Within PBEsol, Pt$_{3}$ZnS$_{4}$O$_{2}$ (space group No. 38) (remark: doubtful: it includes the strain energy of another functional's geometry) is found to have a ΔE$_{f}$ of -0.45 eV atom⁻¹. The (010) facet of HfPdSi (space group No. 62) (7.7 Å thick) was studied in PW91, where its electron work function equals 4.43 eV. Within PBEsol, the (11$\bar{2}$0) facet of Cd$_{2}$HgS$_{2}$Te (space group No. 156) (8.6 Å thick) is found to have a specific surface energy of 0.23 J/m2. Within PBEsol, the (010) facet of PtNiGeSi (space group No. 26) (17.7 Å thick) is found to have a density of electronic states g(E) within roughly 0.2 eV on either side of the Fermi level of 0.405 states/eV per atom. The (11$\bar{2}$0) facet of GaAlNAs (space group No. 156) (3.6 Å thick) was studied in PBEsol, where its ⟨d$_{NN}$⟩ equals 1.960 Å, its extent of the slab's atomic coordinates along the surface normal equals 2.903 Å and its closest atom–atom distance equals 1.801 Å. Within PBEsol, the (100) facet of body-centered tetragonal ZnO (5.5 Å thick) is found to have an ionization potential of 5.41 eV. When ZnO (P63mc) is measured, the ionisation energy is 7.3 eV (n-type, depends on adsorbed gases). Within PBEsol, the v$_\text{Ga}^{0}$ defect in hexagonal GaN (36-atom supercell) is found to have a total magnetization of the cell of 2.982 μB and a maximum atom-resolved spin moment of 0.438 μB. The (010) facet of Cd$_{2}$ZnSeTe$_{2}$ (space group No. 44) (6.6 Å thick) was studied in r²SCAN, where its specific surface energy equals 0.33 J/m2. Within r²SCAN, HfSnTi$_{2}$O$_{8}$ (space group No. 5) is found to have a calculated band gap of 2.93 eV. The (010) facet of ordered PtGe$_{0.5}$Si$_{0.5}$ (space group No. 26) (6.1 Å thick) was studied in PBE, where its specific surface energy equals 1.57 J/m2. The (110) surface of chalcopyrite CuGaSe2 (space group I-42d) (6.0 Å film) was studied in PBE+D3, where its specific surface energy equals 0.58 J/m2. cubic AlP was studied in LDA, where its a equals 5.437 Å, its volumetric mass density equals 2.396 g/cm3, its ⟨d$_{NN}$⟩ equals 2.354 Å and its closest atom–atom distance equals 2.354 Å. In the lab, AlP (F-43m) shows a = 5.463 Å (zincblende, 300 K) and a density of 2.4 g/cm³ (cubic, 300 K). Within HSE06@PBE, the (11-20) surface of MgZnO2 (space group R-3m) (4.5 Å film) is found to have a calculated lowest direct bandgap of 2.021 eV. In experiments on MgZnO2 (alloy, P63mc), the band gap is 4.5 eV (film). The C$_\text{As}$ defect (next to 1 Sn and 3 Zn) in ZnSnAs$_{2}$ (space group No. 160) (sublattice concentration 1/14) was studied in LDA, where its density of electronic states g(E) within roughly 0.4 eV on either side of the Fermi level equals 0.162 states/eV per atom. Within PBE+D3(BJ), WCTe (space group No. 36) is found to have an a of 2.962 Å, a unit-cell parameter c of 4.823 Å, a volumetric mass density of 10.88 g/cm3, a ⟨d$_{NN}$⟩ of 2.221 Å and an average spacing between adjacent layers of 6.913 Å. Within r²SCAN+D3(BJ), TiPtSe3Te (space group Pm) is found to have an average spacing between adjacent layers of 6.031 Å. Within PBEsol, the (111) surface of Na2O (space group Fm-3m) (16.0 Å film) is found to have an ionization potential of 3.10 eV. Within MACE-MPA-0 (machine-learned potential), HfZr2TiNbN5 (space group Imm2) is found to have a ΔE$_{f}$ of -1.60 eV atom⁻¹. Within PBEsol, the (11-20) surface of NiAs-type NiTe (space group P63/mmc) (6.0 Å film) is found to have a density of electronic states g(E) within roughly 0.2 eV on either side of the Fermi level of 0.725 states/eV per atom. Within LDA, HgTi3 (space group Pm-3m) is found to have an a of 4.036 Å. In experiments on it, a = 4.165 Å (δ, AuCu3 (L1_2) type). The Te$_\text{i}^{0}$ defect in ordered Mg$_{0.5}$Cd$_{0.5}$Te (space group No. 115) (32-atom cell, chemical potentials of the pure elements) was studied in PET-OMat-S+D3(BJ) (machine-learned potential), where its defect formation energy equals 1.39 eV. A sheet of Mo2SeS3 (space group Cm) (1 layer) was studied in PBE+D3(BJ), where its EA equals 3.98 eV. Within PBEsol, the (111) facet of alpha-Sn (slab thickness 7.5 Å, H-passivated) is found to have an ionization potential of 4.67 eV. HfWN$_{2}$ (space group No. 174) was studied in PBE, where its a equals 5.253 Å, its unit-cell parameter c equals 5.856 Å, its volumetric mass density equals 13.89 g/cm3, its ⟨d$_{NN}$⟩ equals 2.101 Å and its average distance from W to its 3 nearest neighbors equals 2.097 Å. Within PBEsol, TiTaSi4 (space group P21/m) is found to have a cell volume per atom of 14.3 Å³/atom. The (100) facet of TiAl (space group No. 129) (7.0 Å thick) was studied in r²SCAN+rVV10 (remark: doubtful: it includes the strain energy of another functional's geometry), where its specific surface energy equals 1.98 J/m2. sulvanite-type Cu$_{3}$NbS$_{4}$ was studied in TPSS, where its calculated maximum gap around the Fermi energy equals 1.748 eV and its calculated highest occupied to lowest unoccupied eigenvalue gap equals 1.748 eV. Within PBE, AgGaSn$_{2}$O$_{6}$ (space group No. 146) is found to have a density of electronic states g(E) within roughly 0.4 eV on either side of the Fermi level of 0.065 states/eV per atom. Within PBE0@PBE, the (110) facet of chalcopyrite AgGaS$_{2}$ (14.0 Å thick) is found to have a calculated band gap of 3.42 eV. As measured, bulk AgGaS2 (I-42d) has a band gap of 2.62 eV (298 K). MnP-type PdSn was studied in PBEsol, where its cell volume per atom equals 19.0 Å³/atom. Measurements on it find a volume of 18.74 Å³/atom (diffraction). Within PBEsol, ordered Zr$_{0.5}$Ti$_{0.5}$Si (space group No. 31) is found to have a density of electronic states g(E) within roughly 0.2 eV on either side of the Fermi level of 0.307 states/eV per atom. Within HSE06, ordered Hf$_{0.5}$Zr$_{0.5}$O$_{2}$ (space group No. 14) is found to have a calculated band gap of 5.30 eV.